DFT results

[r²SCAN+U] NaCaMn2(HPO4)2(PO4) (C2/c) (remark: without LO-TO splitting): highest zone-center phonon frequency = 2597 cm-1
[r²SCAN] Zn2Ta2O7 (C2/c) (remark: has imaginary modes; without LO-TO splitting): highest zone-center phonon frequency = 926 cm-1
[r²SCAN] Ru(TeO3)2 (P2_1/c) (remark: without LO-TO splitting): highest zone-center phonon frequency = 744 cm-1
[r²SCAN+rVV10] BiTe2 (C2/m) (remark: without LO-TO splitting): highest zone-center phonon frequency = 176 cm-1
[r²SCAN] Ni4Pt (I4/m) (remark: without LO-TO splitting): highest zone-center phonon frequency = 255 cm-1
[r²SCAN] La4RuCd (F-43m) (remark: has imaginary modes; without LO-TO splitting): highest zone-center phonon frequency = 132 cm-1
[r²SCAN] Mn2CoSn (Imm2) (remark: without LO-TO splitting): highest zone-center phonon frequency = 254 cm-1
[r²SCAN] Ba2LuBiO6 (R-3) (remark: without LO-TO splitting): highest zone-center phonon frequency = 687 cm-1
[r²SCAN] LaAg3Al2 (P6/mmm) (remark: has imaginary modes; without LO-TO splitting): highest zone-center phonon frequency = 272 cm-1
[r²SCAN] AgInS2 (R-3m) (remark: without LO-TO splitting): highest zone-center phonon frequency = 279 cm-1
[r²SCAN+U+rVV10] CrBr3 (R-3) (remark: without LO-TO splitting): highest zone-center phonon frequency = 306 cm-1; vs experiment: highest zone-centre phonon = 278 cm⁻¹ (rhombohedral BiI3 type, single crystal, Raman spectroscopy)
[r²SCAN] CaIr2P2 (P3_221) (remark: without LO-TO splitting): highest zone-center phonon frequency = 529 cm-1
[r²SCAN] InGa3N4 (P3m1) (remark: without LO-TO splitting): highest zone-center phonon frequency = 725 cm-1
[r²SCAN+U] Ba3Cr2MoO9 (P6_3/mmc) (remark: without LO-TO splitting): highest zone-center phonon frequency = 756 cm-1
[r²SCAN] InAsF6 (R-3) (remark: without LO-TO splitting): highest zone-center phonon frequency = 659 cm-1
[r²SCAN] La3YN4 (P2/c) (remark: has imaginary modes; without LO-TO splitting): highest zone-center phonon frequency = 508 cm-1
[r²SCAN] Rb2PtH6 (Fm-3m) (remark: without LO-TO splitting): highest zone-center phonon frequency = 2130 cm-1
[r²SCAN] Ca2N2Se (P-1) (remark: without LO-TO splitting): highest zone-center phonon frequency = 1521 cm-1
[r²SCAN] mcbirneyite (Cu3V2O8) (remark: without LO-TO splitting): highest zone-center phonon frequency = 901 cm-1
[r²SCAN+U] Y2NiTiO6 (P21/c) (remark: without LO-TO splitting): highest zone-center phonon frequency = 699 cm-1
[r²SCAN] Hf2Pt2InBi (I-42d) (remark: without LO-TO splitting): highest zone-center phonon frequency = 182 cm-1
[r²SCAN] Tl2Zn(H2P2O7)2·2H2O (P-1) (remark: without LO-TO splitting): highest zone-center phonon frequency = 3420 cm-1
[r²SCAN] Ti2Ni2SnSb (I-42d) (remark: without LO-TO splitting): highest zone-center phonon frequency = 263 cm-1
[r²SCAN] Ba2AuInO4 (P4/mmm) (remark: without LO-TO splitting): highest zone-center phonon frequency = 661 cm-1
[r²SCAN] ordered Sr0.5Ca0.5CO3 (Pmc2_1) (remark: without LO-TO splitting): highest zone-center phonon frequency = 1553 cm-1
[r²SCAN+rVV10] Li2C6H4O8S2·2H2O (P-1) (remark: without LO-TO splitting): highest zone-center phonon frequency = 3551 cm-1
[r²SCAN] SrSc2S4 (Pnma) (remark: without LO-TO splitting): highest zone-center phonon frequency = 374 cm-1
[r²SCAN] Hf2Mn (Fd-3m) (remark: without LO-TO splitting): highest zone-center phonon frequency = 225 cm-1
[r²SCAN+rVV10] ordered In0.5Ga0.5Te0.5Se0.5 (P3m1) (remark: without LO-TO splitting): highest zone-center phonon frequency = 252 cm-1
[r²SCAN+U] CoF3 (C2/c) (remark: without LO-TO splitting): highest zone-center phonon frequency = 623 cm-1
[r²SCAN] Mg4GeSi (R-3m) (remark: without LO-TO splitting): highest zone-center phonon frequency = 291 cm-1
[r²SCAN] Sr3Pt2O6 (C2/c) (remark: without LO-TO splitting): highest zone-center phonon frequency = 617 cm-1